DFT results

InGaAl2P4 (space group No. 8), -1.5% biaxial strain in the (001) plane
functional: r²SCAN
cell parameter a: 12.89 angstrom
lattice parameter b: 3.881 angstrom
cell parameter along the c axis: 6.898 angstrom
density: 3.534 g/cm³
⟨d_NN⟩: 2.367 angstrom
distance from indium to the closest atom in its first coordination shell: 2.496 angstrom

Pt3Pd2 (space group No. 164)
functional: GGA-PBEsol
atomic volume: 14.8 A^3/atom

Rh3CoGa2 (space group No. 10)
functional: HSE
calculated electronic band gap: 0.00 eV

Ba2SrMg (space group No. 123), on the lattice of Ba2SrZn
functional: r²SCAN+D3(BJ)
remark: doubtful
Fermi-surface average of v_F: 2.508 10⁵ m/s

beta-Si3N4
functional: GFN1-xTB (tight binding)
atomic volume: 11.3 A^3/atom
experiment: volume 10.39 Å³/atom (200 K, diffraction)

KS (space group P-6m2)
functional: GGA-PBEsol
lowest zone-center optical phonon frequency (negative if imaginary): 105.2 cm^-1
average lattice thermal conductivity at 300 K: 1.098 W/(m·K)
κ_ph(300 K) perpendicular to the c axis: 1.238 W/(m·K)
Tr(κ_L)/3 at 300 K with zero isotopic mass variance: 1.100 W/(m·K)

Nb2CN (space group No. 44)
functional: r²SCAN
atomic volume: 11.2 A^3/atom

CaAuAgIn (space group No. 216)
functional: PET-OMAD-S (machine-learned potential)
Voigt–Reuss–Hill shear modulus: 21.05 GPa
VRH Young's modulus: 57.31 GPa
elastic constant C11: 84.20 GPa
elastic constant C12: 61.39 GPa
elastic constant C44: 31.68 GPa
ν_H: 0.362

BaAg2MoS4 (space group No. 23)
functional: BEEF-vdW
remark: not the ground state
magnetization M: 0.25 μ_B/atom

Ba6NaCd2In3 (space group No. 71)
functional: HISS
calculated electronic band gap: 0.00 eV

B1 HfC, +1.5% uniaxial strain along [110]
functional: rVV10
DOS within ~0.2 eV of E_F: 0.143 states/eV per atom
unscreened plasma energy averaged over polarisation directions: 3.507 eV
orientationally averaged ρλ figure of merit: 27.40 10⁻¹⁶ Ω m²
strain energy: 3.595 meV/atom
longitudinal stress in uniaxial tension (+) or compression (−): 6.086 GPa

NbPt2 (space group P6/mmm), at 12 GPa
functional: HSE
remark: without LO-TO splitting
highest optical phonon frequency at Γ: 210 cm^-1

ZrV2S5Se (space group No. 8)
functional: rVV10
magnetization M: 0.23 μ_B/atom

RhAlBr6 (space group No. 5)
functional: HSE06+D3
cell parameter a: 6.326 angstrom
lattice parameter b: 10.95 angstrom
cell parameter along the c axis: 6.632 angstrom
density: 4.617 g/cm³
⟨d_NN⟩: 2.476 angstrom
β (conventional cell): 107.5 deg

NaRa2O6I (space group Fm-3m)
functional: HSE
calculated direct gap E_g,dir: 4.316 eV
Voigt–Reuss–Hill shear modulus: 45.30 GPa
VRH Young's modulus: 114.2 GPa
elastic constant C11: 132.3 GPa
elastic constant C12: 52.98 GPa
elastic constant C44: 49.52 GPa

MnSnN2 (space group No. 122)
functional: GGA-PBEsol
remark: not the ground state
DOS within ~0.2 eV of E_F: 0.225 states/eV per atom
spin polarization near E_F: 56.13 %
largest local spin magnetic moment μ_spin: 3.909 Bohr magnetons

GaIn2B2As5 (space group No. 8)
functional: N12
ΔE_f: 0.07 eV atom⁻¹

Fe2P-type Pd2Ge
functional: GGA-PBEsol
DOS within ~0.2 eV of E_F: 0.242 states/eV per atom

V3WSi2C2 (space group No. 156)
functional: HSE
calculated electronic band gap: 0.00 eV

MnCoNiAl (space group F-43m)
functional: PET-OMat-S (machine-learned potential)
atomic volume: 11.9 A^3/atom

Tl2MgF4 (space group No. 139)
functional: r²SCAN
atomic volume: 16.3 A^3/atom

Sr2MnSO6 (space group No. 225)
functional: r²SCAN
remark: not the ground state
effective mass of electrons: 0.38 m₀

W2Mo3 (space group R-3m)
functional: HSE
calculated electronic band gap: 0.00 eV

K2Ca2SbBi (space group No. 99)
functional: AK13
remark: doubtful
orientationally averaged effective hole mass (harmonic average): 4.175 m₀